Computed values

GGA-PBEsol predicts that La₃CoSn in #221 (+1.6% biaxial strain in the (111) plane) has a density of states within about 0.2 eV of the Fermi energy of 0.774 states/eV per atom, a strain energy of 4.783 meV per atom and a mean biaxial stress (tension positive) of 1.660 GPa.
GGA-PBEsol predicts that Ir₂CoAl₃ in #164 has a bulk elastic modulus of 227 GPa.
DFT-LDA gives CdPb₂As₂ in #166 (on the lattice of CdSn2As2) (remark: without LO-TO splitting) a maximum zone-center phonon frequency (no LO-TO splitting) of 173 cm⁻¹.
r²SCAN gives cotunnite-type PbBr2 in Pnma (at 4 GPa) a calculated direct band gap of 3.695 eV. As measured, PbBr2 (Pnma) at ambient pressure has an optical gap of 3.93 eV (8 K, two-photon excitation spectroscopy).
r²SCANh gives LiNbO₂ (lithium niobite) in #194 (-3% uniaxial strain along [11-20]) a calculated band-gap energy of 2.2 eV.
HSE gives CrB-type CaSi in Cmcm (-1% uniaxial strain along [100]) a calculated band-gap energy of 0.0 eV.
GGA-PBEsol gives AuGaSe₂ in #115 a lowest ω_opt(Γ) (< 0 if imaginary) of -28.41 cm⁻¹.
GGA-PBEsol predicts that CsRbH₂S₂ in #6 has an atomic volume of 28 Å3/atom.